DFT results

DFT-PBEsol predicts that In$_2$CuMnS$_4$ (Amm2, #38) has a mean atomic volume of 22 Å^3/atom. r2SCAN+D3(BJ) predicts that ordered WS$_{0.5}$Se$_{1.5}$ (P3m1, #156) has a mean atomic volume of 20 Å^3/atom. DFT-r2SCAN predicts that Ti$_5$P$_6$ (Cmmm, #65) has a mean atomic volume of 16 Å^3/atom. rVV10 predicts that C$_3$H$_6$O (P2$_1$/c, #14) (pressurized to 6 GPa) has a mean atomic volume of 6 Å^3/atom. In the lab, C3H6O (P21/c) at ambient pressure shows a volume of 8.91 Å³/atom (100 K, diffraction). r2SCAN+D3(BJ) gives NbSeS (P-3m1) (P-3m1 order with 12% unlike pairs) a mean atomic volume of 20 Å^3/atom. DFT (LDA) gives WIr$_2$ (C2/m, #12) a mean atomic volume of 14 Å^3/atom. PET-OMat-S (machine-learned potential) gives Ni$_2$Cu$_4$Al (R3m, #160) a mean atomic volume of 12 Å^3/atom. TPSS gives tungsten mononitride (Pnma, #62) a mean atomic volume of 10 Å^3/atom. In experiments on WN (P-6m2), the volume is 10.23 Å³/atom (diffraction). DFT-PBEsol gives AuGe$_4$ (Ccce, #68) ((010) biaxial strain, ε = -1.2%) a mean atomic volume of 18 Å^3/atom. DFT-r2SCAN gives VWZn (P3m1, #156) a mean atomic volume of 14 Å^3/atom. DFT (LDA) gives cubic lead titanate (Pm$\bar{3}$m, #221) a mean atomic volume of 12 Å^3/atom. Experimentally, PbTiO3 (P4mm) has a volume of 12.67 Å³/atom (158 K, diffraction). PET-MAD-S 1.6 (machine-learned potential) gives PbIn$_2$SnO$_6$ (R$\bar{3}$, #148) (pressurized to 3 GPa) a mean atomic volume of 15 Å^3/atom. DFT-r2SCAN gives AgCd2InSe4 (I-42m) a mean atomic volume of 28 Å^3/atom. DFT-r2SCAN gives Ru$_2$NiAl$_2$ (I4mm, #107) (+2.4% strain applied along the [001] axis) a mean atomic volume of 13 Å^3/atom. DFT-PBEsol gives AlB2-type chromium diboride (P6/mmm, #191) a mean atomic volume of 7 Å^3/atom. Experimentally, CrB2 (P6/mmm) has a volume of 7.82 Å³/atom (diffraction). DFT-PBEsol predicts that Cs2Ag2ZrSe4 (C222) has a mean atomic volume of 31 Å^3/atom. DFT-PBEsol gives Al$_5$N$_3$PAs (R3m, #160) (pressurized to 5 GPa) (remark: doubtful: the cell's symmetry or starting geometry may have kept it from a lower structure) a mean atomic volume of 13 Å^3/atom. MACE-MPA-0 (machine-learned potential) gives Sr4ZnCdSn4O2S12 (P-4) a mean atomic volume of 26 Å^3/atom. SevenNet-0 (machine-learned potential) predicts that YbRuO$_3$ (Pnma, #62) has a mean atomic volume of 11 Å^3/atom. DFT-PBEsol gives MnCu$_2$SO$_6$ (R3, #146) (remark: doubtful) a mean atomic volume of 9 Å^3/atom. SevenNet-0 (machine-learned potential) gives SrCa$_3$MgIn$_3$ (R3m, #160) (R3m atomic arrangement with 50% mixed pairs) a mean atomic volume of 30 Å^3/atom. SevenNet-l3i5 (machine-learned potential) gives hafnium (Pm$\bar{3}$n, #223) a mean atomic volume of 22 Å^3/atom. When Hf (P63/mmc) is measured, the volume is 22.35 Å³/atom (diffraction). DFT (LDA) predicts that Mg$_2$ZnSnO$_4$ (C2/m, #12) (remark: doubtful: it relaxed to a cell whose proportions differ from the given one's by over 8%) has a mean atomic volume of 11 Å^3/atom. MACE-MPA-0 (machine-learned potential) gives V$_5$S$_4$ (I4/m, #87) ((100) biaxial strain, ε = +2.4%) a mean atomic volume of 14 Å^3/atom. When unstrained V5S4 (I4/m) is measured, the volume is 14.47 Å³/atom (diffraction).